Benchmark for Li2AuGa (F-43m)

Lattice constant a
- calculated, PBEsol: 6.139 Å
- calculated, PBE: 6.254 Å
- calculated, r2SCAN: 6.164 Å
- experiment: 6.188 Å

Volume
- calculated, PW91: 15.19 Å³/atom
- calculated, r2SCAN: 14.69 Å³/atom
- calculated, LDA: 14.08 Å³/atom
- calculated, PET-MAD-S 1.6 (machine-learned potential): 14.75 Å³/atom
- calculated, CHGNet 0.3.0 (machine-learned potential): 15.25 Å³/atom
- calculated, PET-OMat-S (machine-learned potential): 15.17 Å³/atom
- calculated, rSCAN: 14.72 Å³/atom
- calculated, PBE: 15.16 Å³/atom
- calculated, PBEsol+D3(BJ): 13.94 Å³/atom
- calculated, MS2: 14.47 Å³/atom
- calculated, PBEsol: 14.48 Å³/atom
- calculated, SCAN: 14.21 Å³/atom
- calculated, SevenNet-0 (machine-learned potential): 15.32 Å³/atom
- calculated, SevenNet-l3i5 (machine-learned potential): 15.44 Å³/atom
- experiment: 14.81 Å³/atom (diffraction)